{"formula": "molybdenum mononitride", "sg": "P63/mmc", "case": "+2% equibiaxial strain in (0001)", "xc": "DFT (r2SCAN)", "electronic DOS in a window of about ±0.2 eV centered on the Fermi energy [states/eV per atom]": 0.386, "strain-induced change in total energy [meV/atom]": 17.00, "average in-plane stress (σxx + σyy)/2 (tensile > 0) [GPa]": 13.07}
{"formula": "Gd2O3", "sg": "P-4m2", "xc": "MACE-MPA-0 (machine-learned potential)", "ΔE relative to Ia-3 [meV/atom]": 218.7}
{"formula": "Fe6CoPtNi2 intermetallic", "sg": "P4mm", "xc": "DFT (PBEsol)", "ρ_calc [g/cc]": 10.19, "⟨dNN⟩ [angstrom]": 2.462, "lattice parameter a [angstrom]": 2.666, "c lattice constant [angstrom]": 16.20, "average Pt-site bond length (12 nearest neighbors) [angstrom]": 2.656}
{"formula": "B3 zinc oxide", "case": "+2% biaxial strain in (111), no Poisson relaxation", "xc": "GW (G0W0@PBE)", "calculated Eg^dir [eV]": 1.506, "experiment": "unstrained ZnO (zinc blende, F-43m): band gap = 3.27 eV"}
{"formula": "HfTi2VO8 (hafnium titanium vanadium oxide)", "sg": "Pm", "case": "+0.8% uniaxial strain parallel to [100]", "xc": "r2SCAN+D3(BJ)-ATM", "calculated E_gap [eV]": 0.79}
{"formula": "MoSSe", "case": "sheet, +6% biaxial strain in its plane", "xc": "DFT (PBEsol)", "strain-induced change in total energy [meV/atom]": 92.24, "average in-plane stress σ2D (+ tensile, − compressive) [N/m]": 7.538}
{"formula": "Fe3Co2Mn7", "sg": "P-4m2", "xc": "DFT (PBEsol)", "electronic DOS in a window of about ±0.4 eV centered on the Fermi energy [states/eV per atom]": 1.497}
{"formula": "ordered Al0.5Ga0.5N", "sg": "P3m1", "case": "-3% equibiaxial strain in (11-20)", "xc": "PET-MAD-S 1.6 (machine-learned potential)", "strain-induced change in total energy [meV/atom]": 24.73, "average in-plane stress (σxx + σyy)/2 (tensile > 0) [GPa]": -12.18}
{"formula": "sodium bismuth fluoride", "sg": "R-3m", "xc": "HSE06@PBE", "calculated E_gap [eV]": 6.05}
{"formula": "BaPbNb2O6 (barium lead niobium oxide)", "sg": "P4mm", "xc": "DFT (PBEsol)", "formation energy [eV/atom]": -2.54}
{"formula": "CoIn2 intermetallic", "sg": "I4/mmm", "xc": "SevenNet-0 (machine-learned potential)", "remark": "without LO-TO splitting", "highest Γ-point phonon frequency [1/cm]": 137}
{"formula": "AlTaSe4 (aluminum tantalum selenide)", "sg": "P-6m2", "case": "1.5 GPa", "xc": "PBE+D3(BJ)", "electronic DOS in a window of about ±0.4 eV centered on the Fermi energy [states/eV per atom]": 0.666}
{"formula": "ZrSnSi8C10", "sg": "R3m", "xc": "GFN1-xTB (tight binding)", "volume per atom [Å³ per atom]": 12.0}
{"formula": "PtNi3Si4 (platinum nickel silicide)", "sg": "Pm", "xc": "DFT (PBE)", "volume per atom [Å³ per atom]": 13.0}
{"formula": "AgCuRu intermetallic", "sg": "P3m1", "xc": "DFT (PBEsol)", "ρλ figure of merit for basal-plane transport [10⁻¹⁶ Ω m²]": 5.736, "ρλ along the c-axis [10⁻¹⁶ Ω m²]": 10.44}
{"formula": "ordered W0.5Mo0.5O3", "sg": "Imma", "case": "+1% uniaxial strain parallel to [010]", "xc": "DFT (r2SCAN)", "applied uniaxial stress (σ > 0 for tension) [GPa]": 4.624}
{"formula": "BiSbSe2Te", "sg": "R3m", "case": "+1.2% equibiaxial strain in (0001)", "xc": "DFT-LDA", "calculated Eg^dir [eV]": 0.182, "experiment": "unstrained BiSbSe2Te (tetradymite solid solution, R-3m): band gap = 0.3 eV (77 K, scanning tunneling spectroscopy)"}
{"formula": "cubic perovskite CsCaF3", "sg": "Pm-3m", "xc": "GW (G0W0@PBE)", "calculated E_gap [eV]": 10.52}
{"formula": "ordered Ga0.5Al0.5Sb", "sg": "R3m", "xc": "DFT (PBEsol)", "volume per atom [Å³ per atom]": 29.0}
{"formula": "RbAgCl2 (rubidium silver chloride)", "sg": "P-3m1", "xc": "DFT (PBEsol)", "orientationally averaged effective hole mass (harmonic average) [m_e]": 1.410}
{"formula": "BaPbZr2O6 (barium lead zirconium oxide)", "sg": "I4mm", "xc": "revTPSS", "formation energy [eV/atom]": -2.94}
{"formula": "ScCu2AlO4", "sg": "P-3m1", "xc": "DFT-LDA", "GH [GPa]": 60.59, "Hill Young's modulus EH [GPa]": 162.9, "stiffness matrix element C11 [GPa]": 250.7, "stiffness matrix element C12 [GPa]": 87.49, "stiffness matrix element C13 [GPa]": 117.3, "stiffness matrix element C33 [GPa]": 516.0}
{"formula": "Zr2HfN3 (zirconium hafnium nitride)", "sg": "P-3m1", "case": "same cell size and shape as Zr2TiN3", "xc": "DFT (PBE)", "electronic DOS in a window of about ±0.2 eV centered on the Fermi energy [states/eV per atom]": 0.282}
{"formula": "In4AlBN6", "sg": "P3m1", "case": "8 GPa", "xc": "DFT (PBE)", "calculated E_gap [eV]": 0.22}